Calculated properties

As measured, K2CuNbS4 (Fddd) has a volume of 26.50 Å³/atom (diffraction). K2CuNbS4 in Fddd was studied in r²SCANh, where its mean atomic volume equals 26.6 A^3/atom.
Within HSEsol, defect chalcopyrite Ga2ZnS4 is found to have a mean atomic volume of 20.4 A^3/atom.
When CsSbSe2 (P21/c) is measured, the volume is 35.65 Å³/atom (diffraction). CsSbSe2 in P21/c, #14 was studied in revPBE+D3, where its mean atomic volume equals 35.2 A^3/atom.
In experiments on Ba5B3O9F (Pnma), the volume is 16.12 Å³/atom (293 K, diffraction). Ba5B3O9F in Pnma, #62 was studied in r²SCAN0, where its mean atomic volume equals 16.0 A^3/atom.
Experimentally, PbNb3 (Pm-3n) has a volume of 18.30 Å³/atom (diffraction). Within vdW-DF3-opt2, A15 PbNb3 in Pm-3n, #223 is found to have a mean atomic volume of 19.0 A^3/atom.
In experiments on AgZr (P4/nmm), the volume is 19.85 Å³/atom (diffraction). B11 AgZr in P4/nmm, #129 was studied in vdW-DF-cx, where its mean atomic volume equals 19.5 A^3/atom.
the Hf-Au compound HfAu in P4/nmm, #129 was studied in PBEsol, where its mean atomic volume equals 18.8 A^3/atom.
In the lab, FeTe2 (Pnnm) shows a volume of 21.44 Å³/atom (diffraction). marcasite FeTe2 was studied in PBE, where its mean atomic volume equals 21.4 A^3/atom.